Computed values

Within r2SCAN+rVV10, the (01-13) face of SnSb₄Se₄ in No. 164 is found to have a work function Φ of 4.41 eV. Within r2SCAN, the (310) face of AlPt₂Cs in No. 122 is found to have a work function Φ of 2.69 eV. Within r2SCAN, the (131) face of Mn₂V₄C₅ in No. 12 is found to have a work function Φ of 4.32 eV. The (21-31) face of Mo₂C (molybdenum hemicarbide) in No. 162 was studied in r2SCAN, where its work function Φ equals 4.11 eV. Experimentally, Mo2C (phase not stated) has a work function of 4.74 eV. Within r2SCAN+rVV10, the (0001) surface of CsRb2I2 in P-3m1 is found to have a work function Φ of 2.66 eV. The (210) surface of Ti2CrMn in Fm-3m was studied in r2SCAN, where its work function Φ equals 3.82 eV. The (10-14) face of La₂SbSe in No. 166 was studied in r2SCAN, where its work function Φ equals 2.88 eV. The (100) face of L10 PdNi in No. 123 was studied in r2SCAN, where its work function Φ equals 4.63 eV. Within PBEsol, the (310) face of A15 triniobium aluminide is found to have a work function Φ of 4.12 eV. Within r2SCAN, the (40-3) surface of Pd8AuAl2 in C2/m is found to have a work function Φ of 4.88 eV. Within r2SCAN+rVV10, the (100) surface of CaHgGe in Pnma is found to have a work function Φ of 2.36 eV. The (001) face of Mn₂La₂Ge₂N in No. 12 was studied in r2SCAN, where its work function Φ equals 3.25 eV. Within PBEsol, the (210) face of Tc₃Re in No. 223 is found to have a work function Φ of 4.70 eV. Within r2SCAN+rVV10, the (22-1) face of SnHgMn₂ in No. 12 is found to have a work function Φ of 4.23 eV. Within r2SCAN, the (105) face of SnHf₂O₂ in No. 139 is found to have a work function Φ of 4.24 eV. The (112) face of Ru₂W₅Ti₃ in No. 123 was studied in r2SCAN, where its work function Φ equals 4.44 eV. The (102) face of AlFeCo₂ in No. 123 was studied in r2SCAN, where its work function Φ equals 4.88 eV. Within r2SCAN, the (10-12) face of ZnOs₃Zr₂ in No. 194 is found to have a work function Φ of 3.88 eV. Within r2SCAN, the (3-2-12) face of Ti₆NiN₇ in No. 148 is found to have a work function Φ of 3.92 eV. The (201) face of Mo₂Ti₂C₃ in No. 12 was studied in r2SCAN, where its work function Φ equals 3.89 eV. Within r2SCAN+rVV10, the (120) face of VTe₂ (vanadium(IV) telluride) in No. 58 is found to have a work function Φ of 5.19 eV. Measurements on VTe2 (P-3m1) find a work function of 4.7 eV (film, 1 layer, (001) face, 300 K, synchrotron photoemission). Within r2SCAN, the (105) surface of Mn2Ru2Al in I4/mmm is found to have a work function Φ of 4.65 eV. Within r2SCAN, the (101) face of Ga₂Ge₂Te in No. 141 is found to have a work function Φ of 4.55 eV. Within r2SCAN, the (20-21) face of GaTi₃B₈ in No. 191 is found to have a work function Φ of 4.42 eV. Within r2SCAN, the (100) surface of Y6Rh5Cu in Cmmm is found to have a work function Φ of 3.46 eV. Within PBEsol, the (102) face of RhCo₂ in No. 62 is found to have a work function Φ of 4.95 eV. The (131) face of orthorhombic chromium monoboride was studied in r2SCAN, where its work function Φ equals 4.20 eV. As measured, CrB (Cmcm) has a work function of 3.03 eV (298 K). Within PBEsol, the (0001) surface of Sc2Co3Si in P63/mmc (no spin) is found to have a work function Φ of 3.17 eV. The (0001) face of GaIrMn in No. 194 was studied in r2SCAN, where its work function Φ equals 4.01 eV. The (10-13) face of In₄SrLi₄Ge₄ in No. 164 was studied in r2SCAN, where its work function Φ equals 3.77 eV. Within r2SCAN, the (100) surface of Li3La2V4O12 in Cmmm is found to have a work function Φ of 2.42 eV. The (10-14) surface of Sc2GeTe in R-3m was studied in r2SCAN, where its work function Φ equals 4.19 eV.